GGA-PBEsol predicts that BaSrNCl (space group R3m) (on the lattice of BaSrNBr) (remark: without LO-TO splitting) has a top zone-centre optical mode of 366 cm-1.
MACE-MPA-0 (machine-learned potential) gives tetragonal lead zirconium titanium oxide (Pb<sub>2</sub>ZrTiO<sub>6</sub>) (space group P4/mmm) (remark: without LO-TO splitting) a top zone-centre optical mode of 749 cm-1.
GGA-PBE gives a two-dimensional (2D) nanosheet of GeSe (+1.5% in-plane biaxial strain) (remark: without LO-TO splitting) a top zone-centre optical mode of 234 cm-1.
rVV10 predicts that 12R-PbI<sub>2</sub> (remark: without LO-TO splitting) has a top zone-centre optical mode of 122 cm-1. Experiment gives PbI2 (layered hexagonal, P-3m1) a highest zone-centre phonon of 94.1 cm⁻¹ (film, 300 K, Raman).
PET-MAD-S 1.6 (machine-learned potential) gives tetragonal lead tin telluride (PbSnTe<sub>2</sub>) (space group P4/mmm) (ε_[100] = +1.5%, uniaxial) (remark: without LO-TO splitting) a top zone-centre optical mode of 68 cm-1. Experimentally, unstrained Pb0.5Sn0.5Te (alloy, cubic rocksalt, Fm-3m) has a highest zone-centre phonon of 29.04 cm⁻¹ (5 K, inelastic neutron scattering).
LDA gives trigonal zirconium selenide (ZrSe<sub>2</sub>) (space group P-3m1) (remark: without LO-TO splitting) a top zone-centre optical mode of 255 cm-1.
SevenNet-0 (machine-learned potential) predicts that HfTi2Nb2N5 (space group R3m) (remark: without LO-TO splitting) has a top zone-centre optical mode of 552 cm-1.
EAM (force field) gives AuCu2 (space group P-3m1) (-1% uniaxial strain along [0001]) (remark: without LO-TO splitting) a top zone-centre optical mode of 264 cm-1.